DFT results

Hf4GaGe (P4/mcc) by r²SCAN => shear modulus 88 GPa, Young's modulus 216 GPa
Ho2Hf2O7 (Fd-3m) by r²SCAN => density 9.40 g/cm³, energy above competing phases 48 meV/atom
TiGeSi (Fdd2) by r²SCAN => density 5.53 g/cm³, energy above competing phases 97 meV/atom, cohesive energy 4.84 eV/atom, states at Fermi level 0.36 per eV per atom
ThOSe (P4/nmm), temperature: 300 by Boltzmann equation in the hybrid HSE06 => mean lattice thermal conductivity at 300 K by the Boltzmann equation in HSE06 7.93 W/(m K), lattice thermal conductivity in its worst direction at 300 K by the Boltzmann equation in HSE06 4.79 W/(m K), ratio of the best direction's lattice thermal conductivity to the worst's at 300 K by the Boltzmann equation in HSE06 1.99, mean width of the phonons, as a share of their frequency, at 300 K by the Boltzmann equation in HSE06 1.12 %, share of the lattice thermal conductivity that is tunnelling between modes at 300 K by the Boltzmann equation in HSE06 1.49 %
PrLuO3 (Pnma) by r2SCANh => volume 14.4 Å³/atom
Ca3Zn3Ga2 (Cmcm) by r²SCAN => width of the hyperbolic range of photon energy 0.00 eV, chroma C* 6, lightness L* 82.2, redness a* -1, yellowness b* 6, least plasma energy over polarisations 2.51 eV
CdGaSbTe (Pca21), temperature: 600, bands: hse06, carriers: holes, doping: 19 by derived from AMSET without the carriers' screening of phonons (r2SCAN's bands fitted to HSE06's, with spin-orbit coupling), and from the phonons' Boltzmann equation (r2SCAN+rVV10) => peak figure of merit with holes at 600 K for the lattice scaled from 300 K 0.405
bixbyite-type Fe2O3 by r2SCAN+U => volume 10.4 Å³/atom; vs measured: Fe2O3 (R-3c): volume 10.04 Å³/atom (diffraction)
Mg2TaN3 (Cmc21) by r²SCAN => bulk modulus 130 GPa
iridarsenite (IrAs2), temperature: 300, mass of: Ir, mass: 74.9 by Boltzmann equation in the hybrid HSE06, with Ir's mass set to 74.9 => share of the lattice thermal conductivity that is tunnelling between modes at 300 K by the Boltzmann equation in HSE06, with one element's mass changed 0.21 %, share of the heat-carrying phonons' scattering that is by four-phonon collisions at 300 K by the Boltzmann equation in HSE06, with one element's mass changed 3.3 %, free path beyond which half of the heat is carried at 300 K by the Boltzmann equation in HSE06, with one element's mass changed 128.4 nm, lattice thermal conductivity along a at 300 K by the Boltzmann equation in HSE06, with one element's mass changed 44.84 W/(m K), lattice thermal conductivity along b at 300 K by the Boltzmann equation in HSE06, with one element's mass changed 51.24 W/(m K), lattice thermal conductivity along c at 300 K by the Boltzmann equation in HSE06, with one element's mass changed 49.32 W/(m K)
GaAl2N3 (Cm) by HSE06 with spin-orbit coupling where it matters, averaged at 300 K, over all directions => mean hole mass in HSE06 1.85 mₑ
Tl3TaO4 (P63) by r²SCAN => net magnetic moment 0.00 μB/atom
UPu6O12 (R-3) by r²SCAN => volume 15.2 Å³/atom
ordered Mg0.5Zn0.5Se (Pmn21) by r2SCAN+rVV10, harmonic => lowest phonon among the waves that double the cell (negative if imaginary) by r2SCAN 30 cm⁻¹, highest phonon at Γ without the LO shift by r2SCAN 313 cm⁻¹, lowest optical phonon at Γ (negative if imaginary) by r2SCAN 61 cm⁻¹, mean phonon frequency by r2SCAN 174 cm⁻¹, zero-point energy by r2SCAN 32.4 meV per atom, ratio of the lowest phonon gap's upper edge to its lower (1 if there is no gap) by r2SCAN 1.03
Mg2SnSiAs4 (I-4) by r2SCAN+rVV10 => volume 25.2 Å³/atom
MgNiIn4 (P4/mmm) by r2SCAN+rVV10 => bulk modulus 55 GPa